DFT results

DFT-LDA predicts that ordered GaP₀.₂As₀.₆Sb₀.₂ (space group R3m, no. 160) (+1.5% strain applied along the [11-20] axis) has a computed band-gap energy of 0.00 eV.
r²SCAN predicts that B₃N₂P (space group Imm2, no. 44) ((100)-plane biaxial strain: -1.5%, cell clamped out of plane) has a computed band-gap energy of 1.06 eV.
HISS+SOC predicts that strontium lanthanum oxide (Sr₃La₂O₆) (space group I4/mmm, no. 139) has a computed band-gap energy of 3.67 eV.
HSE gives CdMgSSe₂Zn (space group P1, no. 1) a computed band-gap energy of 2.59 eV.
M06-SX gives Cd4Se3O (space group P-43m) a computed band-gap energy of 0.82 eV.
HSE predicts that N₂S₂Sr₅ (space group C2/m, no. 12) has a computed band-gap energy of 1.66 eV.
HSE gives ScCa2BiO6 (space group R3) (+1.12% shear strain between [0001] and [11-20]) a computed band-gap energy of 3.86 eV.
HLE17 predicts that SrRh2P2 (space group P3221) has a computed band-gap energy of 0.00 eV.
DD-PBE0 predicts that Li2ZnGeSe4 (space group I-42m) has a computed band-gap energy of 2.44 eV. Experiment gives Li2ZnGeSe4 (Pc) a band gap of 2.5 eV (powder, diffuse reflectance).
GAM gives PbSeSnTe (space group P2/m, no. 10) a computed band-gap energy of 0.25 eV.
DFT-LDA predicts that germanium dioxide (GeO₂) (space group Pna2₁, no. 33) (-0.5% strain applied along the [100] axis) has a computed band-gap energy of 3.92 eV. Measurements on unstrained GeO2 (rutile, P42/mnm) find a band gap of 4.68 eV.
r2SCANh predicts that BCs₂KP₂ (space group I4/mmm, no. 139) has a computed band-gap energy of 1.66 eV.